DFT results

DFT (r2SCAN) gives NaMnI4 (space group Cc, monoclinic) a theoretical bandgap of 0.43 eV. hybrid DFT (HSE06) gives K2NpO4 (space group I4/mmm, tetragonal) a theoretical bandgap of 3.59 eV. DFT (PBE) gives K2PbO3 (space group Cmc2_1, orthorhombic) a theoretical bandgap of 1.30 eV. hybrid DFT (HSE06) gives Mg3Cd3Se2S4 (space group P-4m2, tetragonal) a theoretical bandgap of 2.35 eV. r2SCAN+U predicts that KFeAs2O7 (space group P2_1, monoclinic) has a theoretical bandgap of 2.95 eV. DFT (PBE) gives LiCa2IO6 (space group R-3, rhombohedral) a theoretical bandgap of 2.80 eV. DFT (r2SCAN) predicts that Zr8H9 (space group F-43m) has a theoretical bandgap of 0.00 eV. DFT (r2SCAN) gives Cu2Pd3F10 (space group P2_1/c, monoclinic) a theoretical bandgap of 0.92 eV. DD-r2SCANH with spin-orbit coupling gives SrSb2O4 (space group C2, monoclinic) a theoretical bandgap of 3.36 eV. DD-r2SCANH with spin-orbit coupling predicts that LiAg3Ti2O6 (space group C2/m, monoclinic) has a theoretical bandgap of 2.89 eV. hybrid DFT (HSE06) predicts that NaLuO2 (space group C2/c) has a theoretical bandgap of 5.60 eV. hybrid DFT (HSE06) predicts that K2NaAs (space group F-43m, cubic) has a theoretical bandgap of 1.23 eV. hybrid DFT (HSE06) gives CsPbBrCl2 perovskite (space group P4/mmm, tetragonal) a theoretical bandgap of 2.29 eV. When CsPbBrCl2 (alloy, Pnma) is measured, the band gap is 2.88 eV. r2SCAN+rVV10 gives NaLaCl4 (space group P3) (no spin) a theoretical bandgap of 4.40 eV. r2SCAN+rVV10 gives SbSe (space group P-3m1, trigonal) a theoretical bandgap of 0.00 eV. r2SCAN0 predicts that LiBeF3 (space group C2/c, monoclinic) has a theoretical bandgap of 12.01 eV. DFT (PBE) predicts that TbCoSi2 (space group Cmcm, orthorhombic) (remark: 4f levels left out) has a theoretical bandgap of 0.00 eV. DFT (PBE) predicts that CrPSe3 (space group C2/m, monoclinic) has a theoretical bandgap of 0.00 eV. GW (G0W0@r2SCAN) predicts that Hf2GeO6 (space group C2/c, monoclinic) has a theoretical bandgap of 6.40 eV. hybrid DFT (HSE06) gives SrSnF4 (space group P4/nmm, tetragonal) a theoretical bandgap of 4.29 eV. hybrid DFT (HSE06) predicts that PbBr2 (space group R-3m, rhombohedral) has a theoretical bandgap of 3.42 eV. When PbBr2 (Pnma) is measured, the band gap is 4.1 eV (8 K, two-photon excitation spectroscopy). HSEsol gives RbNaCdTe2 (space group I-4m2, tetragonal) a theoretical bandgap of 1.79 eV. HSE06+D3 gives chalcopyrite AgInSe2 a theoretical bandgap of 1.00 eV. In the lab, AgInSe2 (I-42d) shows a band gap of 1.18 eV. DD-r2SCANH with spin-orbit coupling predicts that Y3SbTe2Cl2 (space group Cmmm, orthorhombic) has a theoretical bandgap of 1.10 eV.